Computed values

We ran r²SCAN on K2Cr2HAsO10 (P3221) and found that its calculated band gap is 3.12 eV.

We ran HSE06 on (NH4)2Fe(C2O4)Cl3·2H2O (P21/m) and found that its calculated band gap is 3.53 eV.

When Ca2Pd3Sb4 (I4/mmm) is calculated with r²SCAN, the calculated band gap is 0.00 eV.

When C14H19N3 (P21) is calculated with r2SCAN+rVV10, the calculated band gap is 3.22 eV.

When Cs2NaAmBr6 (Fm-3m) is calculated with HSE06, the calculated band gap is 2.53 eV.

When SrB2S4 (Cccm) is calculated with HSE06, the calculated band gap is 3.46 eV.

When La4Ge5Si2 (P2/m) is calculated with r²SCAN, the calculated band gap is 0.00 eV.

When C14H14IN3O2 (P-1) is calculated with HSE06, the calculated band gap is 4.29 eV.

When RbSrOs2O8 (C2/m) is calculated with HSE06, the calculated band gap is 0.00 eV.

Measurements on K3Ta2S11 (P21/c) find a band gap of 2.21 eV (powder, diffuse reflectance). When K3Ta2S11 (C2/c) is calculated with HSE06, the calculated band gap is 2.60 eV.

When MnFeSiO4 (Pnma) is calculated with HSE06, the calculated band gap is 3.29 eV.

When Ca3Cu4Ga2 (C2/m) is calculated with r²SCAN, the calculated band gap is 0.00 eV.

When Ba3Ti4O9 (C2) is calculated with HSE06, the calculated band gap is 1.67 eV.

When Sc6As5P (C2/m) is calculated with HSE06, the calculated band gap is 0.00 eV.

We ran r2SCAN+rVV10 on Hg2B2F7 (P-1) and found that its calculated band gap is 0.00 eV.

We ran HSE06 on VFe4Ir (F-43m) and found that its calculated band gap is 0.00 eV.